Calculated properties

Interstitial Cu in KIn2VN4 (space group P3121) was studied in DFT-r2SCAN, where its effective volume of one added copper atom equals 15.0 Å3 and its change in total magnetization of the cell upon insertion of one Cu atom equals 0.90 Bohr magnetons.

Li$_{2}$Ca$_{6}$NiCu$_{3}$As$_{6}$ (space group P-62m) was studied in BEEF-vdW, where its volume per atom equals 20.8 Å³/atom.

Lu4Sc4GaAl7O24 (space group I41/a) was studied in DFT-HSE06, where its net spin moment equals 0.00 μB/atom.

Within DFT-r2SCAN, SnIr$_{2}$Te$_{2}$S(0 0 1) (space group P2$_{1}$) is found to have a r²SCAN adsorption energy E$_{ads}$ of molecularly adsorbed CH$_{4}$ of -0.16 eV.

Within DFT-r2SCAN, ordered Mg$_{0.5}$Zn$_{0.5}$As$_{2}$(1 0 0) (space group F222) is found to have a surface formation energy of 0.58 J/m2.

Within r2SCAN+rVV10, MgBr$_{4}$Cl$_{5}$ (space group P1) is found to have a density ρ of 3.27 g/cc, an E$_{hull}$ (compound itself excluded from the hull) of 50 meV/atom and an E$_{coh}$ of 2.11 eV per atom.

Li$_{4}$WO$_{5}$ (lithium tungsten oxide) (space group P-1) was studied in DFT-r2SCAN, where its density ρ equals 5.48 g/cc, its E$_{hull}$ (compound itself excluded from the hull) equals -52 meV/atom and its E$_{coh}$ equals 5.23 eV per atom.

Within r2SCAN+rVV10, without spin-orbit coupling, at 300 K, Ba2SiS4 (space group P21/m) is found to have a conduction-band density of states effective mass of 1.53 m0 and a density of states effective mass of holes m$_{dh}$ of 3.04 m0.

Within DFT-r2SCAN, Sr16PtTe15O64 (space group P2) is found to have a volume per atom of 15.4 Å³/atom.

Within revTPSS, hexagonal NiSb is found to have a volume per atom of 17.1 Å³/atom. In experiments on NiSb (P63/mmc), the volume is 17.28 Å³/atom (diffraction).

ZnSc3Ga5TiO15 (space group C2/m) was studied in an optimally tuned hybrid (PBE-based, with a spin-orbit correction), where its theoretical E$_{g}$,dir − E$_{g}$,fund (OT hybrid functional) equals 0.00 eV.

Interstitial H in NaIrS2 (space group R-3m) was studied in the study of a defect (r2SCAN+rVV10, against HSE06's band edges), where its ΔH$_{f}$ of the defect at E$_{F}$ = E$_{VBM}$ + E$_{g}$/2 in its most favorable growth limit equals 2.13 eV and its formation energy of H_i⁺ at the VBM equals 1.31 eV.

The (1 0 -2) surface plane of Ac$_{2}$MgZrTe$_{6}$ (actinium magnesium zirconium telluride) (space group P2$_{1}$/c) was studied in r2SCAN+rVV10, where its surface formation energy equals 0.58 J/m2.

CsLi$_{2}$Bi intermetallic (space group P-3m1) was studied in r2SCAN+rVV10, where its theoretical bandgap energy equals 0.23 eV.

The (0001) surface of AuMoN2 (space group P63/mmc) was studied in DFT-PBEsol, where its surface formation energy equals 1.78 J/m2.

The (1 0 0) surface plane of diamond (C) was studied in DFT-r2SCAN, where its surface formation energy equals 5.18 J/m2. Experiment gives C (diamond, Fd-3m) a surface energy of 5 J/m² (freshly cleaved, rounded value).

Within DFT-r2SCAN, the (110) surface of FeSi (space group C2/m) is found to have a work function of 4.85 eV.

Lu$_{3}$ScAl$_{8}$ intermetallic (space group R3m) was studied in r2SCAN, from the Fermi surface, where its direction-averaged plasma frequency equals 4.09 eV.

V$_{3}$(PO$_{4}$)$_{2}$ (space group R-3m) was studied in DFT-HSE06, where its largest atomic magnetic moment equals 2.20 Bohr magnetons, its magnetization equals 0.00 T and its energy advantage of parallel spin alignment over the best alternative arrangement equals -223 meV per magnetic atom.

Al$_{2}$(TeO$_{3}$)$_{3}$(10-10) (space group P6$_{3}$/m) was studied in r2SCAN+rVV10, where its surface formation energy equals 0.64 J/m2.

Within DFT-r2SCAN, CaY$_{7}$B$_{16}$ (calcium yttrium boride) (space group P6/mmm) is found to have a shear modulus of 150 GPa and a modulus of elasticity in tension of 344 GPa.

Within DFT-r2SCAN, K2NiF4-type Ba$_{2}$SnO$_{4}$ is found to have a volume per atom of 16.4 Å³/atom. Experimentally, it has a volume of 16.17 Å³/atom (diffraction).

Within DFT-r2SCAN, Zr$_{6}$RuSn$_{2}$ intermetallic (space group P-62m) is found to have a shear modulus of 50 GPa and a modulus of elasticity in tension of 131 GPa.

Within DFT-r2SCAN, a neutral Co monovacancy in Co$_{5}$Al$_{3}$Ge$_{2}$ (cobalt aluminum germanide) (space group R-3m) (Co-rich) is found to have a formation energy of 0.59 eV.

Within DFT-r2SCAN, TiTcSi (titanium technetium silicide) (space group Pnma) is found to have a volume per atom of 14.4 Å³/atom.

Within r2SCAN+rVV10, MgBe3Te4 (space group Pmn21) is found to have a net spin moment of 0.00 μB/atom.

GdCd$_{7}$Zn$_{8}$AsTe$_{7}$Se$_{8}$ (space group R3m) was studied in r2SCANh, where its largest atomic magnetic moment equals 7.03 Bohr magnetons and its magnetization equals 0.09 T.

Be$_{2}$Si (beryllium silicide) (space group Fm-3m) (no spin) was studied in r2SCAN+rVV10, where its volume per atom equals 12.3 Å³/atom.

FeAu (space group P4/nmm) was studied in DFT-r2SCAN, where its ΔH$_{f}$ equals 0.04 eV per atom.

Within DFT-r2SCAN, RbNaCaLu$_{4}$O$_{8}$ (space group Cmc2$_{1}$) is found to have a shear modulus of 63 GPa and a modulus of elasticity in tension of 158 GPa.

Within DFT-HSE06, CsGe$_{2}$SiAsP$_{2}$ (space group C2/m) is found to have a theoretical minimum direct band gap of 1.74 eV.

half-Heusler LiZnAs (space group F-43m) (elements: As and Zn) was studied in r2SCAN+rVV10, where its energy cost of the most favourable interchange of one arsenic atom and one zinc atom equals 4.29 eV.